Hf5CN3F in R3m, no spin
functional: r2SCAN
volume: 13.8 Å³ per atom

intermetallic Hf₂VFeAl₂ in Cmcm, No. 63
functional: r2SCAN
volume: 16.5 Å³ per atom

Ti₇VN₈ (titanium vanadium nitride) in Fm-3m, No. 225
functional: r2SCAN+rVV10
volume: 9.4 Å³ per atom

YAlO3 in Pnma
functional: r2SCAN0
volume: 10.0 Å³ per atom
observed: YAlO3 (P63/mmc): volume 12.34 Å³/atom (diffraction)

Mg(AsF₆)₂ in P-4m2, No. 115
functional: HSE06+D3
volume: 13.8 Å³ per atom

Zr32SiTe31 in Cm
functional: r2SCAN
volume: 24.6 Å³ per atom

intermetallic Ag₈Zn₂Ga in C2/m, No. 12
functional: r2SCAN
volume: 16.6 Å³ per atom

Mn₅VO₈ (manganese vanadium oxide) in C2/m, No. 12
functional: r2SCAN+U
volume: 11.6 Å³ per atom

Mg2CdZnO4 in I-42m
functional: r2SCAN
volume: 12.8 Å³ per atom

AgZr15O32 in P1
functional: r2SCAN
volume: 11.5 Å³ per atom

TlBiS₂ (thallium bismuth sulfide) in R-3m, No. 166
functional: r2SCAN+rVV10
volume: 26.8 Å³ per atom
observed: volume 26.59 Å³/atom (295 K, diffraction)

Cs₂AgTaSe₄ (cesium silver tantalum selenide) in Fddd, No. 70
functional: r2SCAN
volume: 36.3 Å³ per atom

perovskite-type Sc₃InB
functional: r2SCAN
volume: 20.5 Å³ per atom
observed: volume 18.96 Å³/atom (diffraction)

intermetallic TaBe in Cmcm, No. 63
functional: r2SCAN
volume: 13.0 Å³ per atom

CaFe2O4 in Cmcm
functional: r2SCAN+U
volume: 10.7 Å³ per atom

intermetallic SrRh₃Ga₂ in P6/mmm, No. 191
functional: r2SCAN
volume: 17.6 Å³ per atom